Computed values

formula, space group, case, method, remark, result, experiment
SrBaRb2Sb2, P-4m2, -, DD-r2SCANH, -, calculated Eg^dir 2.151 eV, -
H2CdO2, Cm, -, HSE06 hybrid DFT, -, calculated band gap Eg 3.43 eV, "H2CdO2 (P-3m1): band gap = 4.45 eV (nanostructure, 40 nm, optical absorption)"
CaPt3P, P4mm, -, r2SCAN meta-GGA, -, E_f -0.97 eV per atom, -
rutile tin(IV) oxide, P42/mnm, -3% uniaxial strain parallel to [001], HSE06 hybrid DFT, -, calculated Eg^dir 3.125 eV; strain energy 12.61 meV atom⁻¹; uniaxial tensile stress (negative in compression) -11.07 GPa, SnO2 (P42/mnm): band gap = 3.7 eV (n-type)
PtNiBa4, P2/m, -, r2SCAN meta-GGA, -, "near-Fermi-level density of states (DOS, window half-width ≈ 0.4 eV) 0.637 states/eV per atom; ω_max(Γ) of the simulation cell 106.9 cm⁻¹; energy relative to the composition-weighted average of Ba2Pt and Ba2Ni in their R-3m forms 3.161 meV atom⁻¹", -
NbCsS2, P-6m2, -, DFT (PBEsol), without LO-TO splitting, top zone-centre optical mode 400 cm⁻¹, -
BiAgSeF2, Cmcm, -, GW (G0W0 from r2SCAN), -, calculated band gap Eg 3.16 eV, -
LaBaO, P4/nmm, -, HSE06 hybrid DFT, -, "near-Fermi-level density of states (DOS, window half-width ≈ 0.2 eV) 0.842 states/eV per atom; VRH shear modulus G 10.45 GPa; VRH Young's modulus 27.02 GPa; elastic constant C11 56.40 GPa; elastic constant C12 0.78 GPa; elastic constant C13 11.93 GPa", -
Pt2Ta, I4/mmm, -, PET-OMAD-S (machine-learned potential), -, lowest zone-center optical phonon frequency (negative if imaginary) 110.1 cm⁻¹, -
D019 InTi3, -, -, DFT-LDA, -, mean atomic volume 16.9 Å³/atom, -
ilmenite-type zinc tin trioxide, -, -3% (0001) biaxial strain, SevenNet-l3i5 (machine-learned potential), -, mean atomic volume 11.5 Å³/atom, -
Ga2Ni3Y, Cmmm, -, DFT (PBEsol), -, lowest zone-center optical phonon frequency (negative if imaginary) 93.05 cm⁻¹; EPC constant λ 0.382; average distance an electron travels between collisions at 300 K 5.826 nm, -